* In5GaAs6 (P-4m2): HSE06 computed minimum direct band gap 0.501 eV
* trigonal ordered Sn0.25Si0.75 (P3m1), (0001) plane strained biaxially by -0.75%: B1WC computed minimum direct band gap 0.943 eV
* cubic TiAuAl (F-43m), in the HfAuAl lattice: HSE06 computed minimum direct band gap 1.169 eV
* monoclinic gallium telluride (C2/m), +1.5% [010] uniaxial strain: rVV10 computed minimum direct band gap 0.328 eV [experiment: unstrained GaTe (monoclinic, C2/m): band gap = 1.8 eV (direct)]
* tetragonal MgAl2Se4 (I-42m): PBEsol computed minimum direct band gap 2.059 eV
* ilmenite magnesium metastannate: RS-DDH computed minimum direct band gap 5.797 eV
* tetragonal AgBiF4 (P4/mmm): r2SCAN computed minimum direct band gap 2.401 eV
* hexagonal strontium telluride (SrTe) (P63/mmc), P = 4.5 GPa: r2SCAN computed minimum direct band gap 2.277 eV [experiment: SrTe (Fm-3m) at ambient pressure: smallest direct gap = 3.6 eV (optical spectroscopy)]
* GaAlS2Se (Cm), +2.4% uniaxial strain along [010]: rSCAN computed minimum direct band gap 2.445 eV
* PbS (P4/nmm): HSE06 computed minimum direct band gap 1.406 eV [experiment: PbS (rocksalt, Fm-3m): smallest direct gap = 0.41 eV (300 K, direct)]
* tetragonal Si2ClF5 (I4mm): PBEsol computed minimum direct band gap 4.119 eV
* tetragonal ordered Hg0.6Zn0.4Te (I-4m2), -2.4% [001] uniaxial strain: HSE06 computed minimum direct band gap 0.714 eV, total energy per atom referenced to zero strain 1.816 meV atom⁻¹, applied uniaxial stress (σ > 0 for tension) -0.720 GPa